{"compound": "RbLiSe", "space_group": "P4/nmm", "system": "-2.4% uniaxial strain along [100]", "method": "PET-OMat-S+D3(BJ) (machine-learned potential)", "remark": "without LO-TO splitting", "highest phonon wavenumber at q = 0 (without LO–TO splitting) [cm^-1]": 366}
{"compound": "PdPt6Fe", "space_group": "P4/mmm", "method": "MACE-MPA-0 (machine-learned potential)", "remark": "without LO-TO splitting", "highest phonon wavenumber at q = 0 (without LO–TO splitting) [cm^-1]": 199}
{"compound": "Y2HgAl", "space_group": "P4/mmm", "method": "PET-OMat-S (machine-learned potential)", "ΔE_f [eV/atom]": -0.48}
{"compound": "Y2OS2", "space_group": "P4/nmm", "method": "rev-vdW-DF2", "calculated VBM–CBM gap [eV]": 0.00}
{"compound": "Gd2BaSe3", "space_group": "C2/m", "system": "-0.8% equibiaxial strain in (100)", "method": "MACE-MPA-0 (machine-learned potential)", "V/N [Å3/atom]": 28.2}
{"compound": "NiAgIr6", "space_group": "P4/mmm", "system": "on the lattice of PtAgIr6", "method": "DFT-PBEsol", "transverse acoustic velocity v_T in polycrystalline form [km s⁻¹]": 2.488, "elastic-constant Debye temperature T_D [K]": 340.0}
{"compound": "chalcopyrite silver gallium selenide", "system": "+0.75% shear, axes [110] and [001]", "method": "DFT-PBEsol", "remark": "doubtful: the gap is so narrow that the bands may be inverted", "hole effective mass (harmonic mean over directions) [m_e]": 0.085}
{"compound": "Al6GaNP6", "space_group": "Cm", "method": "DFT (r2SCAN)", "V/N [Å3/atom]": 18.6}
{"compound": "ordered HgS0.25Te0.75", "space_group": "P-43m", "system": "-0.75% equibiaxial strain in (001)", "method": "SOGGA11-X", "calculated VBM–CBM gap [eV]": 1.31}
{"compound": "Co3Si", "space_group": "P63/mmc", "system": "-3% uniaxial strain along [1-100]", "method": "hybrid DFT (HSE06)", "V/N [Å3/atom]": 9.8}
{"compound": "Pb3Cd2Se5", "space_group": "R-3m", "system": "+1% uniaxial strain along [11-20]", "method": "DFT-PBEsol", "calculated VBM–CBM gap [eV]": 0.22}
{"compound": "AlGa6AsSb6", "space_group": "R3m", "system": "P = 1 GPa", "method": "DFT (r2SCAN)", "V/N [Å3/atom]": 27.6}
{"compound": "CaInAsSe", "space_group": "R3m", "method": "DFT-PBEsol", "ΔE_f [eV/atom]": -0.86}
{"compound": "V5In", "space_group": "Cmmm", "method": "DFT-PBEsol", "V/N [Å3/atom]": 14.2}
{"compound": "A15 PtCr3", "space_group": "Pm-3n", "method": "DFT (r2SCAN)", "lattice constant a [angstrom]": 4.629, "mass density [g/cm³]": 11.75, "mean nearest-neighbor separation [angstrom]": 2.383, "shortest bond length from Pt to its first coordination sphere [angstrom]": 2.588, "longest Pt bond length in the first coordination shell [angstrom]": 2.588, "experimental value": "a = 4.712 Å (diffraction)"}
{"compound": "YGaB2O6", "space_group": "R-3", "method": "DFT-PBEsol", "ΔE_f [eV/atom]": -2.71}
{"compound": "Cu2UP2O10", "space_group": "C2/m", "system": "+3% equibiaxial strain in (010)", "method": "PBEsol+U+D3(BJ)", "calculated VBM–CBM gap [eV]": 0.50}
{"compound": "Ca2AuO2Cl", "space_group": "R-3m", "system": "-2% biaxial strain in the (0001) plane", "method": "MS0", "V/N [Å3/atom]": 18.8}
{"compound": "InGeP", "space_group": "P6_3mc", "system": "-3% equibiaxial strain in (11-20)", "method": "DFT-PBEsol", "lattice constant a [angstrom]": 3.610, "unit-cell parameter c [angstrom]": 10.59, "mass density [g/cm³]": 5.881, "mean nearest-neighbor separation [angstrom]": 2.565, "shortest bond length from In to its first coordination sphere [angstrom]": 2.827, "longest In bond length in the first coordination shell [angstrom]": 3.120}
{"compound": "CsCdCO3F", "space_group": "P-6m2", "method": "HSE06@PBE", "calculated minimum direct band gap [eV]": 3.192}
{"compound": "Sc2CI2", "space_group": "P-3m1", "method": "r2SCAN+D3(BJ)", "V/N [Å3/atom]": 23.1}
{"compound": "ordered In0.25Al0.75As0.25Sb0.75", "space_group": "Pmm2", "method": "DFT-PBEsol", "calculated minimum direct band gap [eV]": 0.527}
{"compound": "Ag5ZrMg4", "space_group": "P4/mmm", "system": "+0.5% equibiaxial strain in (110)", "method": "DFT (r2SCAN)", "density of states within about 0.2 eV of the Fermi energy [states/eV per atom]": 0.461, "ΔE vs. the undeformed cell [meV atom⁻¹]": 0.389, "mean in-plane stress (negative in compression) [GPa]": 0.733}
{"compound": "ordered Ti0.25Zr0.75SSe", "space_group": "P3m1", "system": "P = 1 GPa", "method": "r2SCAN+D3(BJ)", "remark": "doubtful: the gap is so narrow that the bands may be crossed or inverted", "calculated minimum direct band gap [eV]": 0.062}